Computed values

[PET-OMAD-S+D3(BJ) (machine-learned potential)] zinc-blende GaAs (space group No. 216), under uniaxial strain of +1.5% in the [001] direction: atomic volume = 22.1 Å^3/atom [expt.: unstrained GaAs (F-43m): volume 22.59 Å³/atom (diffraction)]
[DFT-PBEsol] In3As2Sb (space group I-4m2): c44 = 30.74 GPa, Poisson's ratio from the Hill-averaged bulk and shear moduli = 0.298, Vickers hardness (empirical model) = 3.579 GPa, polycrystalline longitudinal sound velocity = 3.827 km s⁻¹, vt (polycrystal) = 2.052 km s⁻¹, Debye temperature from elastic wave velocities = 218.9 K